Computed values

TaMoRhCo (space group Pmmm) (at 7.5 GPa) was studied in r²SCAN+rVV10, where its V/N equals 14 Å³/atom.
Within DFT (PBEsol), NbP (space group I4₁md) is found to have a K_0 of 202 GPa. Measurements on NbP (I41md) find a bulk modulus of 207 GPa (synchrotron XRD in a diamond anvil cell).
ZrVS4 (space group P-3m1) (+0.5% biaxial strain in the (0001) plane) was studied in PBE+D3(BJ), where its maximum site-projected spin moment equals 1.021 μB, its strain energy equals 0.497 meV per atom and its mean in-plane stress (negative in compression) equals 0.788 GPa.
Mg3FeTe4 (space group P-4m2) was studied in revPBE, where its calculated band gap equals 0.0 eV.
Bi2GaTlO6 (space group P-6m2) was studied in DFT (PBEsol), where its effective mass of electrons equals 3.29 m₀.
Nb₃Sn (space group Pm-3m) was studied in DFT (PBEsol), where its E_form equals -0.1 eV per atom. In experiments on NbSn0.3333 (alloy, Pm-3n), the formation enthalpy is -21.59 kJ/mol (298 K, Knudsen effusion mass spectrometry at high temperature).
Mg3Zn3SSe5 (space group Cm) (+2.25% biaxial strain in the (001) plane) was studied in DFT (PBE), where its hole eff. mass (directional harmonic avg.) equals 0.387 m₀, its strain energy equals 7.147 meV per atom and its mean in-plane stress (negative in compression) equals 2.076 GPa.
Within Stillinger-Weber (force field), CdHgSe₂ (space group P-4m2) ((001) in-plane biaxial strain of -1.5%) is found to have a strain energy of 3.128 meV per atom and a mean in-plane stress (negative in compression) of -1.214 GPa.
Within DFT (PBE), Mg₄TeSe₃ (space group R3m) ((0001) in-plane biaxial strain of -2%) is found to have a calculated smallest valence-to-conduction band gap at the same k-point of 1.436 eV.
Co2NiSi6 (space group P-3m1) (+2.4% biaxial strain in the (11-20) plane, other dimensions held) was studied in MACE-MPA-0 (machine-learned potential), where its strain energy equals 18.22 meV per atom and its mean in-plane stress (negative in compression) equals 8.518 GPa.
Within PBE+U, NaMnNiF6 (space group C2/c) is found to have an E_form of -2.7 eV per atom.
Within DFT (PBE), PtP2SnSe6 (space group C2) (-0.5% uniaxial strain along [001]) is found to have an effective mass of electrons of 0.54 m₀.
Within GFN1-xTB (tight binding), PtS₂ (space group P-3m1) (remark: without LO-TO splitting) is found to have a highest phonon wavenumber at q = 0 (without LO–TO splitting) of 255 cm^-1. Measurements on PtS2 (P-3m1) find a highest zone-centre phonon of 343 cm⁻¹ (film, Raman).
Within DFT (PBE), TaWCO (space group P3m1) is found to have a length of lattice vector a of 3.031 Å, a cell parameter along the c axis of 6.476 Å, a mass density of 12.66 g/cc and an average nearest-neighbour interatomic distance of 2.049 Å.
Within MACE-MPA-0 (machine-learned potential), CePdGa₆ (space group P4/mmm) is found to have an E_form of -0.5 eV per atom.
Mg₂PCl (space group R3m) ((0001) in-plane biaxial strain of -1.2%) was studied in SCAN, where its calculated band gap equals 0.6 eV.